First-principles data

crystal	symmetry	case	functional	remark	result	expt.
ZnMnS2	#8	-	r²SCAN+rVV10	doubtful	conduction-band effective mass 0.27 m₀	-
Heusler InAu2Lu	-	biaxially strained by -3% in the (001) plane	DFT-PBE	-	mean atomic volume 20.6 Å³/atom	unstrained InAu2Lu (Fm-3m): volume 19.84 Å³/atom (diffraction)
WC-type VN	P-6m2	-	DFT (r2SCAN)	-	enthalpy of formation -1.36 eV atom⁻¹	VN (face centred cubic, Fm-3m): formation enthalpy -218 kJ/mol
Fe2Co3Pd3	P4mm	-	EAM (force field)	-	polycrystalline shear modulus in the Voigt-Reuss-Hill approximation 53.51 GPa; Hill Young's modulus EH 146.1 GPa; stiffness matrix element C11 237.7 GPa; stiffness matrix element C12 141.1 GPa; stiffness matrix element C13 168.8 GPa; stiffness matrix element C33 195.3 GPa	-